First-principles data

Calculations on SrLa₃Fe₄O₁₂ [No. 11] with r2SCAN+U yield a formation energy of -2.69 eV per atom.
Calculations on RbAgMnF₆ [No. 216] with r2SCAN+U yield a magnetic moment of 0.00 μB per atom.
With r²SCAN, we obtain for LaIrIn₂ [No. 63] a magnetic moment of 0.00 μB per atom.
With r2SCAN+U, we obtain for Ba₄CoO₅ [No. 99] a volume of 18.8 Å³ per atom.
With r2SCAN+rVV10, we obtain for LuY₃S₄I₄ [No. 35] a magnetic moment of 0.00 μB per atom.
With r²SCAN, we obtain for BaTaWO₆ [No. 216] a formation energy of -2.87 eV per atom.
Calculations on TiH [No. 225] with r²SCAN yield a bulk modulus of 148 GPa, a shear modulus of 45 GPa and a Young's modulus of 123 GPa.
Calculations on Na₅V₃O₈ [No. 22] with r²SCAN yield a formation energy of -2.27 eV per atom.
Calculations on hexagonal CsNiF₃ (compare: structure) with LDA yield a volume in LDA of 15.82 Å³ per atom, a formation energy in LDA of -2.277 eV per atom and a largest moment on an atom in LDA of 1.58 μB. Experimentally, it has a volume of 17.60 Å³/atom (diffraction).
Calculations on Li₂Cu₂F₇ [No. 9] with r²SCAN yield a largest atomic moment of 1.03 μB and a lead of parallel spins over the best other order of -18 meV per magnetic atom.
Calculations on KBr [No. 194] with GGA-PBE yield a calculated band gap of 4.14 eV. In experiments on KBr (Fm-3m), the band gap is 7.6 eV.
Calculations on Mg₂Ta₂Ru₃Pt [No. 224] with GGA-PBE yield a volume of 15.6 Å³ per atom.